Computed values

NiTa2O6 (space group P42/mnm, #136) | PBEsol | average volume per atom 11.1 Å^3/atom; vs expt.: volume = 11.33 Å³/atom (diffraction)
Pt3Au (space group Pm-3m, #221) | PET-OMAD-S (machine-learned potential) | average volume per atom 15.5 Å^3/atom
ZrHf4N5 (space group I4/m) | PBEsol | average volume per atom 11.5 Å^3/atom
tetragonal AgInS2 | PBE | electron band mass 0.08 m_e
ordered Cs0.5Na0.5O4I (space group R-3m, #166) | PBEsol (remark: doubtful) | average distance from each atom to its closest neighbor 1.952 angstrom
ordered MnSe0.5Te0.5, two-dimensional (2D) nanosheet | RPBE | electronic density of states near the Fermi level (within about 0.2 eV) 0.552 states/eV per atom | spin polarization near the Fermi level 44.68 % | maximum spin magnetic moment on a single atom 1.515 Bohr magnetons
cubic LaAlO3 (space group Pm-3m, #221), on the lattice of LaFeO3 | PBEsol | average distance from each atom to its closest neighbor 2.061 angstrom | mean Al-site bond distance (CN = 6) 1.904 angstrom
AuZn3 (space group R-3m, #166) | PET-OMAD-S (machine-learned potential) | K0 99 GPa
CaCdMo2O8 (space group I-4, #82), +1% biaxial strain in the (100) plane | SevenNet-l3i5 (machine-learned potential) | average volume per atom 13.5 Å^3/atom
AlGe2TaO6 (space group P4/mmm, #123) | PBE (remark: doubtful: it includes the strain energy of another functional's geometry) | ΔEf -2.03 eV/atom
Pb2TiNbO6 (space group Amm2, #38) | r2SCAN (remark: doubtful: it includes the strain energy of another functional's geometry) | ΔEf -2.37 eV/atom
YAl3B2N6 (space group P3m1, #156) | PBE (remark: doubtful) | electron band mass 1.93 m_e